HSEsol predicts that Sc3InN4 (Cmmm) (+2% uniaxial strain along [001], other dimensions held) has a calculated band gap of 1.75 eV. MACE-MPA-0 (machine-learned potential) gives NiAs-type CrSb a volume of 21.2 Å³/atom. Experimentally, CrSb (P63/mmc) has a volume of 19.88 Å³/atom (diffraction). PBEsol gives Al5Ag2Ni (Pmm2, #25) (+2.4% biaxial strain in the (001) plane, other dimensions held) a mean distance to the nearest neighbour of 2.590 Å, a shortest distance from Ag to its first shell of neighbours of 2.502 Å and a longest distance from Ag to its first shell of neighbours of 3.060 Å. SevenNet-0 (machine-learned potential) gives FeB-type TiSi (Pnma) a volume of 14.9 Å³/atom. r2SCAN gives RuCuBaAs2 (I-4m2, #119) (+3% uniaxial strain along [001]) a density of states within about 0.2 eV of the Fermi level of 0.709 states/eV per atom, an energy relative to the unstrained cell of 3.225 meV/atom and a uniaxial stress, positive in tension of 1.592 GPa. PBEsol predicts that ZrCo2Si2 (I4/mmm, #139) has a volume of 13.2 Å³/atom. PBEsol predicts that cubic ZrBaO3 (Pm-3m, #221) (started as R3m) has a lowest optical phonon at the zone centre (negative if imaginary) of 88.61 cm⁻¹, a mean electronic relative permittivity of 4.934, a long-wavelength refractive index (mean over directions) of 2.221 and a birefringence (extraordinary less ordinary index) of 0.000. As measured, ZrBaO3 (Pm-3m) has an electronic permittivity of 4. r2SCAN gives Sc2CdTe4 (I-4, #82) (-3% uniaxial strain along [001]) a volume of 37.2 Å³/atom. rSCAN predicts that InPt4Gd (F-43m, #216) (+0.75% biaxial strain in the (001) plane) has a density of states within about 0.2 eV of the Fermi level of 0.517 states/eV per atom, a spin polarisation near the Fermi level of 6.17 % and a largest spin moment on one atom of 6.785 μB. PBE gives wurtzite ZnSe a lowest optical phonon at the zone centre (negative if imaginary) of 52.53 cm⁻¹. PBEsol predicts that Bi2O2Se (I4/mmm, #139) (-3% uniaxial strain along [001]) has an energy relative to the unstrained cell of 6.046 meV/atom and a uniaxial stress, positive in tension of -3.407 GPa. LDA (VWN) predicts that WTaSe2Te2 (P-6m2, #187) has a density of states within about 0.2 eV of the Fermi level of 0.560 states/eV per atom.